{"formula": "orthorhombic Mg₃SeTe₂", "sg": "Imm2", "case": "+0.75% biaxial strain in the (010) plane", "xc": "CHGNet 0.3.0 (machine-learned potential)", "remark": "without LO-TO splitting", "top optical phonon [cm-1]": 238}
{"formula": "orthorhombic TiTeO₄", "sg": "Cmmm", "xc": "SevenNet-l3i5 (machine-learned potential)", "remark": "without LO-TO splitting", "top optical phonon [cm-1]": 626}
{"formula": "B20 CoSi", "case": "-4.5% biaxial strain in the (001) plane, other dimensions held", "xc": "PET-OMat-S+D3(BJ) (machine-learned potential)", "remark": "without LO-TO splitting", "top optical phonon [cm-1]": 540, "experiment": "unstrained CoSi (P213): highest zone-centre phonon 420 cm⁻¹ (single crystal, infrared reflectivity)"}
{"formula": "orthorhombic InGaAl₂P₄", "sg": "Pmm2", "xc": "DFT (PBEsol)", "remark": "without LO-TO splitting", "top optical phonon [cm-1]": 431}
{"formula": "tetragonal RuAl₂", "sg": "I4/mmm", "case": "at 8 GPa", "xc": "MACE-MPA-0 (machine-learned potential)", "remark": "without LO-TO splitting", "top optical phonon [cm-1]": 454}
{"formula": "RbCdF3", "sg": "Pm-3m", "case": "on the lattice of RbZnF3", "xc": "PET-MAD-S 1.6 (machine-learned potential)", "remark": "without LO-TO splitting", "top optical phonon [cm-1]": 676}
{"formula": "TiSi2C3", "sg": "P3m1", "xc": "PET-OMat-S (machine-learned potential)", "remark": "without LO-TO splitting", "top optical phonon [cm-1]": 857}
{"formula": "trigonal MgZnO₂", "sg": "P3m1", "xc": "r2SCAN meta-GGA", "remark": "without LO-TO splitting", "top optical phonon [cm-1]": 542}
{"formula": "rhombohedral Al₂PCl", "sg": "R-3m", "xc": "PET-OMat-S (machine-learned potential)", "remark": "without LO-TO splitting", "top optical phonon [cm-1]": 289}
{"formula": "NiAs-type SnCu", "case": "-4.5% uniaxial strain along [0001]", "xc": "PET-OMat-S (machine-learned potential)", "remark": "without LO-TO splitting", "top optical phonon [cm-1]": 251}
{"formula": "rhombohedral HfGeSi₄N₈", "sg": "R3m", "xc": "GFN1-xTB (tight binding)", "remark": "without LO-TO splitting", "top optical phonon [cm-1]": 737}
{"formula": "monoclinic In₄Ga₂Sb₃As₃", "sg": "Cm", "xc": "PET-OMAD-S (machine-learned potential)", "remark": "without LO-TO splitting", "top optical phonon [cm-1]": 220}
{"formula": "TiGeO4", "sg": "F-43m", "case": "at 6 GPa", "xc": "MACE-MPA-0+D3(BJ) (machine-learned potential)", "remark": "without LO-TO splitting", "top optical phonon [cm-1]": 1040}
{"formula": "trigonal ScInN₂", "sg": "P3m1", "case": "-0.75% biaxial strain in the (0001) plane", "xc": "DFT (PBEsol)", "remark": "without LO-TO splitting", "top optical phonon [cm-1]": 568}
{"formula": "CuPt-ordered In₂PAs", "xc": "DFT (PBEsol)", "remark": "without LO-TO splitting", "top optical phonon [cm-1]": 300}
{"formula": "Au3In3N2As2", "sg": "P4mm", "xc": "PET-MAD-S 1.6 (machine-learned potential)", "remark": "without LO-TO splitting", "top optical phonon [cm-1]": 538}